formula; symmetry; case; theory; result; experiment
cubic lanthanum aluminate; -; -; PBEsol; "a-axis length 3.775 Å; ρ_calc 6.600 g/cm^3; average nearest-neighbour interatomic distance 2.044 Å; average bond length from La to its 12 closest atoms 2.670 Å"; "a = 3.79 Å (E2_1 (perovskite type)); LaAlO3 (rhombohedral perovskite, R-3c): density 6.51 g/cm³"
RuTeSe; Pmn2₁, orthorhombic; -; PBEsol; "a-axis length 3.892 Å; cell parameter along the b axis 6.163 Å; cell length c 5.058 Å"; -
Mo₆PtAl; Pm3̄, cubic; -; PBEsol; a-axis length 4.942 Å; -
Sc₂ZnSnO₆; R3, rhombohedral; -; PBEsol; "a-axis length 5.305 Å; cell length c 14.25 Å"; -
AgInPCl; Cm, monoclinic; under +4.5% of biaxial strain in the (10-10) plane (on the ordered crystal's own axes); PBE; "a-axis length 7.162 Å; cell parameter along the b axis 4.401 Å; cell length c 7.409 Å"; -
24R-SiC; R3m; In substituting for Si (site 6 of 8), 4.17% In; LDA; "a-axis length 3.084 Å; cell length c 60.69 Å; average bond length at the dopant site (4 nearest neighbors) 2.126 Å; relative change in mean atomic volume 1.965 %"; -
ordered ZrSTe₀.₅Se₀.₅; -; two-dimensional structure; PBE; "a-axis length 3.780 Å; average nearest-neighbour interatomic distance 2.642 Å; geometric thickness (center to center of the outermost atoms) 3.288 Å; average bond length from Se to its 3 closest atoms 2.709 Å; average bond length from Te to its 3 closest atoms 2.932 Å"; -
chalcopyrite lithium indium diselenide; I4̄2d, tetragonal; -; PBEsol; "a-axis length 5.950 Å; cell length c 11.68 Å"; a = 5.807, c = 11.81 Å (powder)
ordered W₀.₂₅Mo₀.₇₅Te₂; Pmm2, orthorhombic; -; rev-vdW-DF2; "a-axis length 3.535 Å; cell parameter along the b axis 14.07 Å; cell length c 6.124 Å; ρ_calc 8.136 g/cm^3; average nearest-neighbour interatomic distance 2.732 Å; average bond length from Te to its 3 closest atoms 2.733 Å"; -
In₂AlN₃; P3m1, trigonal; -; r2SCAN; "a-axis length 3.398 Å; cell length c 16.62 Å"; -
HfSn₂S₅Se; Cm, monoclinic; -; PBE+D3(BJ); "a-axis length 13.41 Å; cell parameter along the b axis 3.668 Å; cell length c 8.717 Å; ρ_calc 5.242 g/cm^3; average nearest-neighbour interatomic distance 2.569 Å; cell angle beta (conventional cell) 104.4 degrees"; -
ordered Ga₀.₅In₁.₅O₃; R3, rhombohedral; Ge substitutional on Ga, 1 in 4; PBEsol; "a-axis length 5.405 Å; cell length c 14.26 Å; average bond length at the dopant site (6 nearest neighbors) 1.955 Å; relative change in mean atomic volume 0.695 %"; -